| crystal | symmetry | case | method | remark | result | expt. |
|---|---|---|---|---|---|---|
| CuGePS | R3m | sheared by +2.25% between the [1-100] and [11-20] axes | DFT-LDA | - | N(E) within ~0.2 eV of E_F 0.082 states/eV per atom | - |
| scandium gallium aluminum nitride (ScGaAl2N4) | Pm | (100) in-plane biaxial strain of -1% | r²SCAN | - | strain-induced change in total energy 2.735 meV atom⁻¹; mean in-plane stress (negative in compression) -3.659 GPa | - |
| Mn3Sr2As2O2 | I-4m2 | - | r²SCAN | - | net spin moment 0.5 μB/atom | - |
| CsCl-type AlPd | - | sheared by +1.12% between the [110] and [001] axes | MACE-MPA-0 (machine-learned potential) | without LO-TO splitting | maximum zone-center phonon frequency (no LO-TO splitting) 218 1/cm | - |
| Al3InSbAs3 | P3m1 | under biaxial strain of +3% in the (10-10) plane, other dimensions fixed | DFT-LDA | - | strain-induced change in total energy 20.37 meV atom⁻¹; mean in-plane stress (negative in compression) 4.202 GPa | - |
| intermetallic FeNiZn2 | P4/mmm | - | r2SCAN+rVV10 | - | volume 12 Å³/atom | - |
| BaB2HfO6 | R-3 | - | LAK | - | calculated minimum direct energy gap 5.483 eV | - |
| SnCd2Se2S2 | Fmm2 | - | r²SCAN | - | lowest ω_opt(Γ) (< 0 if imaginary) 54.24 1/cm; average ε_∞ 5.750; long-wavelength refractive index n_∞ averaged over polarisation directions 2.398 | - |
| calcium lanthanum zirconium oxide (CaLa2ZrO6) | R3 | - | SevenNet-l3i5 (machine-learned potential) | without LO-TO splitting | maximum zone-center phonon frequency (no LO-TO splitting) 611 1/cm | - |
| smithsonite (ZnCO3) | R-3c | - | GGA-PBEsol | - | volume 9 Å³/atom | volume 9.39 Å³/atom (diffraction) |
| C16 Zr2Ni | I4/mcm | - | AM05 | - | N(E) within ~0.2 eV of E_F 1.062 states/eV per atom | - |
| intermetallic PdPt3 | I4/mmm | - | r²SCAN | - | lowest ω_opt(Γ) (< 0 if imaginary) 104.1 1/cm; basal-plane resistivity due to electron-phonon scattering at 300 K 12.99 μΩ·cm; phonon-induced electrical resistivity in the c direction at 300 K 17.86 μΩ·cm; electron-phonon coupling parameter 0.564; electron mean free path at 300 K 4.760 nm | - |
| intermetallic HfTiFe10 | C2/m | - | r²SCAN | doubtful | average distance from Ti to its 8 nearest neighbors 2.551 Å; average distance from Hf to its 8 nearest neighbors 2.611 Å | - |
| Al2In2PSbAs2 | Pm | - | r2SCAN+SOC | - | calculated minimum direct energy gap 0.907 eV | - |
| CsIBr2 | R-3m | - | AM05 | - | elastic constant C13 4.82 GPa; elastic constant C33 21.41 GPa; elastic constant C44 4.24 GPa; ν_H 0.301; longitudinal wave velocity of the polycrystalline aggregate 2.030 km s⁻¹; transverse acoustic velocity v_T in polycrystalline form 1.082 km s⁻¹ | - |
| Y3AsTe2 | P-3m1 | (0001) in-plane biaxial strain of +1.5% | PET-OMat-S (machine-learned potential) | - | lowest ω_opt(Γ) (< 0 if imaginary) 77.86 1/cm | - |
| ZnCd3Se3Te | Cm | under an applied pressure of 4.5 GPa | PET-OMAD-S (machine-learned potential) | - | volume 26 Å³/atom | - |
| beryllium copper scandium telluride (Be2CuScTe4) | I-42m | - | r²SCAN | - | volume 26 Å³/atom | - |
| LaAgSi | I41md | - | GGA-PBEsol | - | lowest ω_opt(Γ) (< 0 if imaginary) 76.51 1/cm | - |
| AuGa2 | Ibam | - | HSE | - | calculated energy band gap 0.0 eV | AuGa2 (CaF2 type, Fm-3m): band gap 0 eV (a metal, no gap) |
| intermetallic ScTiPtGa | P4mm | - | LAK | - | volume 17 Å³/atom | - |
| Ra3SrCa2Se3Te3 | Cm | - | PET-MAD-S 1.6 (machine-learned potential) | - | K_0 35 GPa | - |
| tungsten titanium molybdenum telluride (W2TiMoTe8) | P-6m2 | uniaxial strain ∥ [11-20]: -0.75% | r2SCAN+rVV10 | - | N(E) within ~0.4 eV of E_F 0.239 states/eV per atom; strain-induced change in total energy 0.500 meV atom⁻¹; applied uniaxial stress (σ > 0 for tension) -0.795 GPa | - |
| PbO2 | I4/m | - | DSH+SOC | - | calculated minimum direct energy gap 2.432 eV | - |